Computed values

INa₃S (Pm3̄m, No. 221) was studied in HSE06@PBE, where its calculated min. direct gap equals 3.418 eV. Within HSE06@PBE, ordered Ge₀.₂Si₀.₈C (P3m1, No. 156) (fixed SnSi₄C₅ cell) is found to have a calculated min. direct gap of 4.032 eV. GaSc5N6 (Amm2) (-1.5% biaxial strain in the (001) plane, other dimensions held) was studied in r²SCAN, where its calculated min. direct gap equals 1.938 eV. Cu₂K₃O₂Rb₃ (P4̄m2, No. 115) was studied in AM05, where its calculated min. direct gap equals 0.176 eV. Within GW (G0W0@PBEsol), zinc-blende aluminum nitride is found to have a calculated min. direct gap of 5.825 eV. Measurements on AlN (F-43m) find a smallest direct gap of 5.93 eV (film, spectroscopic ellipsometry). GeO₈Si₂Sn (Pm, No. 6) ((001) biaxial strain, ε = -1.5%) was studied in LDA, where its calculated min. direct gap equals 2.319 eV. Hf₃O₈Sn (Pm3̄m, No. 221) was studied in HSE06@PBE, where its calculated min. direct gap equals 2.176 eV. ordered In₀.₅Ga₀.₅Te (P3̄m1, No. 164) was studied in PBE+D3(BJ) (remark: doubtful: the gap is so narrow that the bands may be crossed or inverted), where its calculated min. direct gap equals 0.178 eV. Within r²SCAN+D3(BJ), Ga2AlP2As (P3m1) (+2% uniaxial strain along [1-100]) is found to have a calculated min. direct gap of 1.788 eV. ordered Sn₀.₅Ge₀.₅S₂ (P3̄m1, No. 164) (shear strain of +1.12% between the [112̄0] and [0001] directions) was studied in HSE06@PBE, where its calculated min. direct gap equals 1.780 eV. Ba₂O₆TiZr (I4mm, No. 107) (fixed Pb₂ZrTiO₆ cell) was studied in GGA-PBE, where its calculated min. direct gap equals 2.336 eV. As₅B₄Ga (Cm, No. 8) was studied in BLYP, where its calculated min. direct gap equals 0.928 eV. GeMg₂O₆Si (Cc, No. 9) (shear strain of +3% between the [100] and [010] directions) was studied in HSEsol, where its calculated min. direct gap equals 5.517 eV. Br₃Cl₃Cs₃KRb₂ (Cmm2, No. 35) ((010) biaxial strain, ε = +1.2%) was studied in GGA-PBE, where its calculated min. direct gap equals 4.226 eV. Within LDA, BiPSe₄ (Cmcm, No. 63) is found to have a calculated min. direct gap of 0.156 eV. GeN₄SiSn (I2₁2₁2₁, No. 24) was studied in TASK, where its calculated min. direct gap equals 2.842 eV. CsBrF6 (R-3) (-2.25% uniaxial strain along [0001]) was studied in GW (G0W0@PBEsol), where its calculated min. direct gap equals 7.068 eV. Within GW (G0W0@PBE), BaI₂ (barium iodide) (Fm3̄m, No. 225) is found to have a calculated min. direct gap of 5.463 eV. Within HSE06@PBE, Mg₂O₆SiSn (R3, No. 146) is found to have a calculated min. direct gap of 5.376 eV. ordered MgS₀.₅Te₀.₅ (P3m1, No. 156) was studied in GGA-PBEsol, where its calculated min. direct gap equals 1.446 eV. InGaPAs (P3m1) (+3% biaxial strain in the (0001) plane) was studied in r²SCAN+D3(BJ), where its calculated min. direct gap equals 0.340 eV. Within PBE0@PBE, cubic double perovskite MoO₆Sr₂Zn (at a pressure of 7.5 GPa) is found to have a calculated min. direct gap of 4.886 eV. ordered Ge₀.₆₂₅Si₀.₃₇₅ (P3m1, No. 156) ((0001) in-plane biaxial strain of +1.5%, no out-of-plane cell relaxation) was studied in HSE06@PBE, where its calculated min. direct gap equals 0.707 eV. Cl₆Rb₂WZr (P3̄m1, No. 164) was studied in GGA-PBEsol, where its calculated min. direct gap equals 0.514 eV. Within PBE+D3(BJ), AlBiO₃ (P4mm, No. 99) is found to have a calculated min. direct gap of 2.479 eV. BrCl₂K₃ (P3̄m1, No. 164) was studied in GW (G0W0@PBE), where its calculated min. direct gap equals 7.314 eV. m-zirconia was studied in PBE0@PBE, where its calculated min. direct gap equals 6.369 eV. When it is measured, the smallest direct gap is 5.3 eV (monoclinic, electron energy loss spectroscopy). Ti3ZrO8 (I-42m) was studied in GGA-PBEsol, where its calculated min. direct gap equals 2.538 eV. HfO₆PbSr₂ (P4/mmm, No. 123) (at a pressure of 6 GPa) was studied in GGA-PBEsol, where its calculated min. direct gap equals 2.445 eV. Within HSE06@PBE, GeN₄Si₂ (Pm, No. 6) is found to have a calculated min. direct gap of 5.146 eV. monoclinic gallium oxide was studied in PBE0@PBE, where its calculated min. direct gap equals 4.749 eV. As measured, it has a smallest direct gap of 4.76 eV (β, monoclinic). Within HSE, LuCuAsI (P3m1) (on the lattice of LuCuPI) is found to have a calculated min. direct gap of 2.097 eV.